Computed values

- Pd2Si (I4/mmm, #139), +1.5% biaxial strain in the (001) plane: DFT (PBEsol) cell parameter a 4.062 Å, c-axis lattice parameter 5.535 Å
- Ga3AlP2As2 (Pmm2, #25): DFT (PBE) cell parameter a 3.978 Å, b-axis lattice constant 3.979 Å, c-axis lattice parameter 11.23 Å
- LaRu3Si2 (P6/mmm, #191): DFT (PBEsol) cell parameter a 5.624 Å, c-axis lattice parameter 3.573 Å; vs expt.: a = 5.676, c = 3.558 Å (powder XRD at room temperature)
- PtAg (P-6m2): DFT (PBE) cell parameter a 2.811 Å, c-axis lattice parameter 4.808 Å, D_calc 15.29 g cm⁻³, nearest-neighbor distance averaged over all atoms 2.811 Å, average distance d_avg from Pt to the 12 nearest atoms 2.856 Å
- PtPd2NiSi4 (P4mm, #99), Sb_Si center (next to 4 Ni, 1 Pd, 1 Pt and 4 Si), -2.4% equibiaxial strain parallel to (001), Sb doping level 25%: DFT (PBEsol) cell parameter a 3.232 Å, c-axis lattice parameter 10.84 Å, average distance from the dopant site to its 10 nearest neighbors 2.813 Å, atomic volume change ΔΩ/Ω_0 8.232 %
- In2AlAs3 (P3m1), Ge substituting for As (site 5 of 6), 1 in 24: DFT (r2SCAN) cell parameter a 4.207 Å, c-axis lattice parameter 20.78 Å, average distance from the dopant site to its 4 nearest neighbors 2.596 Å, atomic volume change ΔΩ/Ω_0 -0.015 %
- GeSiC2 (P-4m2, #115): DFT (PBE) cell parameter a 3.183 Å, c-axis lattice parameter 4.495 Å
- SnGe2O6 (C2/c): DFT (PBEsol) cell parameter a 10.10 Å, b-axis lattice constant 9.012 Å, c-axis lattice parameter 5.646 Å, D_calc 4.935 g cm⁻³, nearest-neighbor distance averaged over all atoms 1.793 Å, β (conventional cell) 109.5 deg
- Pb6SSe3Te2 (P3m1, #156): DFT (PBEsol) cell parameter a 4.370 Å, c-axis lattice parameter 21.42 Å
- Hf2CO (R-3m, #166), Ti_Hf center, on 1 of 14 sublattice sites: DFT (PBEsol) cell parameter a 3.210 Å, c-axis lattice parameter 15.82 Å, average distance from the dopant site to its 6 nearest neighbors 2.258 Å, atomic volume change ΔΩ/Ω_0 -1.015 %
- Be4Se3S (P-43m, #215), As_S center, on 1 of 4 sublattice sites: DFT (PBE) cell parameter a 5.123 Å, average distance from the dopant site to its 4 nearest neighbors 2.229 Å, atomic volume change ΔΩ/Ω_0 1.050 %
- SiGe (Pmma): DFT (PBE) cell parameter a 3.957 Å, b-axis lattice constant 3.964 Å, c-axis lattice parameter 5.604 Å, D_calc 3.805 g cm⁻³, nearest-neighbor distance averaged over all atoms 2.406 Å, average distance d_avg from Ge to the 4 nearest atoms 2.446 Å
- PtNiSi (I-4m2, #119): DFT (PBE) cell parameter a 3.923 Å, c-axis lattice parameter 5.541 Å
- Cd5HgSTe5 (P3m1), Sb substituting for Te (site 5 of 5), 1 in 15: DFT (PBE) cell parameter a 4.597 Å, c-axis lattice parameter 22.70 Å, average distance from the dopant site to its 4 nearest neighbors 2.796 Å, atomic volume change ΔΩ/Ω_0 -0.235 %
- cubic Y2O3, La_Y center (site 2 of 2), on 1 of 16 sublattice sites: DFT (PBE) cell parameter a 10.71 Å, average distance from the dopant site to its 6 nearest neighbors 2.414 Å, atomic volume change ΔΩ/Ω_0 1.297 %
- HfPdSi (Pnma, #62): DFT (PBEsol) cell parameter a 6.541 Å, b-axis lattice constant 3.850 Å, c-axis lattice parameter 7.538 Å; vs expt.: a = 6.57, b = 3.874, c = 7.565 Å (diffraction, on the paper's own axes)
- Hf5CN4 (Immm, #71): DFT (PBEsol) cell parameter a 3.194 Å, b-axis lattice constant 4.511 Å, c-axis lattice parameter 15.96 Å
- NbTaAl6 (Cmmm, #65), Cu_Al center (site 2 of 3), on 1 of 24 sublattice sites: DFT (PBEsol) cell parameter a 5.387 Å, b-axis lattice constant 8.575 Å, c-axis lattice parameter 5.386 Å, average distance from the dopant site to its 12 nearest neighbors 2.766 Å, atomic volume change ΔΩ/Ω_0 -0.468 %
- Ge3Si2 (Cm, #8): DFT (r2SCAN) cell parameter a 20.47 Å, b-axis lattice constant 3.941 Å, c-axis lattice parameter 5.568 Å, β (conventional cell) 105.8 deg
- Ge2SiN4 (I-42d, #122), In_Ge center, doped with 12.5% indium: DFT (PBEsol) cell parameter a 6.824 Å, c-axis lattice parameter 6.644 Å, average distance from the dopant site to its 4 nearest neighbors 2.073 Å, atomic volume change ΔΩ/Ω_0 3.180 %
- IrCoCu2Al4 (P4mm), Ge substituting for Al (next to 4 Cu and 4 Ir), 6.25% Ge: DFT (PBEsol) cell parameter a 2.957 Å, c-axis lattice parameter 11.60 Å, average distance from the dopant site to its 8 nearest neighbors 2.588 Å, atomic volume change ΔΩ/Ω_0 0.434 %
- Ag, film, in (0001) orientation,, around 7 Å in thickness: DFT (PBE) cell parameter a 2.931 Å, nearest-neighbor distance averaged over all atoms 2.916 Å, vertical height h between the lowest and highest atoms 4.751 Å
- KCl (Immm), under -1% of biaxial strain in the (110) plane: DFT (PBEsol) cell parameter a 4.371 Å, b-axis lattice constant 4.450 Å, c-axis lattice parameter 6.181 Å
- HgCd2S2Se (P3m1, #156), Cu_Cd center (next to 1 S and 3 Se), on 1 of 8 sublattice sites: DFT (PBEsol) cell parameter a 4.141 Å, c-axis lattice parameter 10.20 Å, average distance from the dopant site to its 4 nearest neighbors 2.348 Å, atomic volume change ΔΩ/Ω_0 -3.036 %